{"compound": "intermetallic LaPt4Al3", "space_group": "R-3m, #166", "system": "+0.75% biaxial strain in the (11-20) plane", "method": "PET-OMat-S (machine-learned potential)", "volume per atom [Å³/atom]": 18.1}
{"compound": "intermetallic Ag7In", "space_group": "Fm-3m, #225", "method": "revTPSS", "heat of formation [eV atom⁻¹]": -0.04}
{"compound": "intermetallic Zr2NbCo2", "space_group": "Immm, #71", "system": "+3.6% biaxial strain in the (001) plane", "method": "MACE-MPA-0 (machine-learned potential)", "E_strained − E_unstrained [meV per atom]": 30.56, "half-trace of the in-plane stress tensor (compression negative) [GPa]": 7.436}
{"compound": "sodium aluminum selenide (NaAlSe2)", "space_group": "P-3m1, #164", "method": "r2SCAN", "effective mass of electrons [m_0]": 0.41}
{"compound": "La3SbBi2", "space_group": "Immm, #71", "method": "WC", "volume per atom [Å³/atom]": 34.8}
{"compound": "barium calcium nitride (BaCaN4)", "space_group": "C2, #5", "system": "-1% biaxial strain in the (001) plane", "method": "HSE06", "theoretical band gap Eg [eV]": 0.00}
{"compound": "potassium tantalum oxide (KTaO3)", "space_group": "Cmmm, #65", "method": "HSE06", "theoretical min. direct gap [eV]": 4.290, "measured": "KTaO3 (Pm-3m): smallest direct gap = 4.15 eV (295 K, spectroscopic ellipsometry)"}
{"compound": "Hg3Ga3TeSe2I3", "space_group": "P31m", "method": "PBEsol+D4", "incompressibility [GPa]": 27}
{"compound": "In3GaAs3Sb", "space_group": "Pm", "method": "PET-MAD-S 1.6 (machine-learned potential)", "lowest Γ-point phonon frequency excluding acoustic modes (imaginary reported as negative) [cm⁻¹]": 37.26}
{"compound": "intermetallic Rb2AuBi", "space_group": "Cmcm, #63", "method": "MACE-MPA-0 (machine-learned potential)", "incompressibility [GPa]": 15}
{"compound": "CsCl-type AlPt", "method": "PBEsol", "mean density of states in a window of roughly ±0.2 eV centred on EF [states/eV per atom]": 0.335, "average vF [10⁵ m/s]": 9.434}
{"compound": "Si5GeSn4", "space_group": "R3m, #160", "system": "at 1 GPa", "method": "MACE-MPA-0 (machine-learned potential)", "volume per atom [Å³/atom]": 26.0}